crystal	symmetry	case	theory	remark	result	expt.
ScLuTi2O6	P-3m1	at 5 GPa	PBE	-	density of states within about 0.2 eV of the Fermi energy 0.431 states/eV per atom; spin polarisation in the vicinity of the Fermi level 56.41 %; maximum local spin moment 0.534 Bohr magnetons	-
Sn2GeSeTe2	P3m1	-	PBE	-	computed bandgap energy 0.38 eV	-
Pb2HfTiO6	Pmm2	-	PBE	-	volume 13.9 Å³ per atom	-
CsNaCl2	Cmcm	-	HSE06@PBE	-	computed Eg (direct) 5.941 eV	-
CoNiF4	Cmmm	+3.6% shear strain between [001] and [010]	PBE	-	maximum local spin moment 2.622 Bohr magnetons; total energy per atom referenced to zero strain -29.13 meV/atom; σ_shear 1.282 GPa	-
Ga4PAsSb2	I-4	-	MACE-MPA-0 (machine-learned potential)	-	Hill-averaged shear modulus GH 31.01 GPa; Hill-averaged Young's modulus 78.63 GPa; C11 82.04 GPa; C12 44.27 GPa; C13 44.19 GPa; C33 79.15 GPa	-
Sn3SiO8	Cmmm	-	MACE-MPA-0+D3(BJ) (machine-learned potential)	-	volume 11.1 Å³ per atom	-
Cs5RbF6	P-3m1	-	PBEsol	-	bulk modulus B0 26 GPa	-
zincblende GeC	-	+2.4% uniaxial strain along [111]	PET-OMAD-S (machine-learned potential)	without LO-TO splitting	maximum zone-center phonon frequency (no LO-TO splitting) 651 1/cm	-
zincblende AlAs	-	+1.6% biaxial strain in the (110) plane, other dimensions held	GFN1-xTB (tight binding)	-	total energy per atom referenced to zero strain 5.025 meV/atom; mean in-plane stress σ∥ (positive = tensile) 2.260 GPa	-
K4PbCSe	R3m	-	HSE06@PBE	-	computed bandgap energy 1.70 eV	-
HfZrO4	P-4m2	-	LDA	-	computed Eg (direct) 4.257 eV	-
Al4TaC4	P-3m1	-	SevenNet-0 (machine-learned potential)	-	Hill-averaged shear modulus GH 87.88 GPa; Hill-averaged Young's modulus 226.6 GPa; C11 310.5 GPa; C12 156.3 GPa; C13 91.62 GPa; C33 315.7 GPa	-
FeTe	-	sheet	PBE	-	net spin moment 0.95 μB per atom	-
L12-ordered CoNi3	-	-	PET-OMat-S (machine-learned potential)	-	E − E(Cmmm) 3.20 meV/atom	-
Cd4CuGaO6	P2/m	-	PET-OMat-S (machine-learned potential)	-	volume 12.9 Å³ per atom	-
WCoIr	Imma	-	PBEsol	-	volume 13.4 Å³ per atom	-
CaMg2Sb2	P-3m1	-0.75% biaxial strain in the (0001) plane	PBEsol	-	lattice strain perpendicular to the (0001) planes 0.503 %	-
CV2	P-3m1	+2.25% biaxial strain in the (0001) plane, other dimensions held	PBE	-	density of states within about 0.2 eV of the Fermi energy 0.577 states/eV per atom; mean magnitude of the group velocity on the Fermi surface 2.120 10⁵ m/s	-
ZrO2	Pca21	-	r2SCAN	-	hole effective mass (harmonic mean over directions) 1.930 m_e	-
Zn2PCl	P3m1	-	HSE06	-	computed Eg (direct) 0.428 eV	-
Hg6S2Se3Te	P3m1	-	PBEsol	-	volume 28.7 Å³ per atom	-
Zn4SSe3	R3m	-	PBEsol	-	volume 21.6 Å³ per atom	-
PbBeS2	I4/mcm	-	r²SCAN+rVV10	-	computed bandgap energy 0.00 eV	-
MgHgAl4O8	F-43m	-	PBEsol	-	density ρ 5.340 g/cc; mean distance to the closest neighbouring atom 1.950 Å; lattice parameter along the a axis 8.307 Å; mean distance between the mercury site and the 4 closest atoms 2.114 Å	-
In4Se3S	Cm	+1.5% biaxial strain in the (100) plane	PBE+D3(BJ)	-	total energy per atom referenced to zero strain 2.898 meV/atom; mean in-plane stress σ∥ (positive = tensile) 1.072 GPa	-
La3AlB	Pm-3m	on the lattice of La3AlC	LDA+SOC	-	density of states within about 0.2 eV of the Fermi energy 0.982 states/eV per atom	-
CuCNO	R3m	-	MACE-MPA-0 (machine-learned potential)	without LO-TO splitting	maximum zone-center phonon frequency (no LO-TO splitting) 2317 1/cm	-
Y2GeSiO7	Cm	-	MACE-MPA-0+D3(BJ) (machine-learned potential)	-	volume 13.7 Å³ per atom	-
SnF2Br2	Cmmm	-1.2% biaxial strain in the (010) plane	r²SCAN+D3(BJ)	without LO-TO splitting	maximum zone-center phonon frequency (no LO-TO splitting) 482 1/cm	-
LiH	Fm-3m	+1% biaxial strain in the (001) plane	PBEsol	without LO-TO splitting	maximum zone-center phonon frequency (no LO-TO splitting) 647 1/cm	unstrained LiH (Fm-3m): highest zone-centre phonon = 592.4 cm⁻¹
simple cubic Sn	-	-	PBEsol	-	density of states within about 0.2 eV of the Fermi energy 0.554 states/eV per atom; mean magnitude of the group velocity on the Fermi surface 13.36 10⁵ m/s	-